Simulation summary

| Formula | Space group | Case | Theory | Calculated energy gap [eV] | experiment |
|---|---|---|---|---|---|
| ZnP4 | P41212 | +2.4% uniaxial strain along [100] | PBE0@PBE | 2.0 | - |
| WSSe | #187 | - | HSE06@PBE | 1.3 | WSSe (P3m1): optical gap = 1.9 eV (film, 1 layer, 0 K, photoluminescence) |
| Bi2SbAsSe3Te3 | - | two-dimensional (2D) nanosheet | hybrid DFT (HSE06) | 1.1 | - |
| ordered Sc0.75Ga0.25N | #69 | - | DFT (r2SCAN) | 0.9 | - |
| ordered In0.5Ga0.5N | #166 | - | B3LYP | 1.9 | In0.5Ga0.5N (alloy, wurtzite, P63mc): band gap = 1.75 eV (film, 295 K, optical absorption) |
| stannite Cu2HgSnSe4 | - | - | RPBE | 0.0 | band gap = 0.17 eV (stannite, 300 K, direct) |
| YAl3Ga2N6 | P3m1 | - | DFT (r2SCAN) | 0.9 | - |
| Pb3Bi2 | P-3m1 | - | hybrid DFT (HSE06) | 0.0 | - |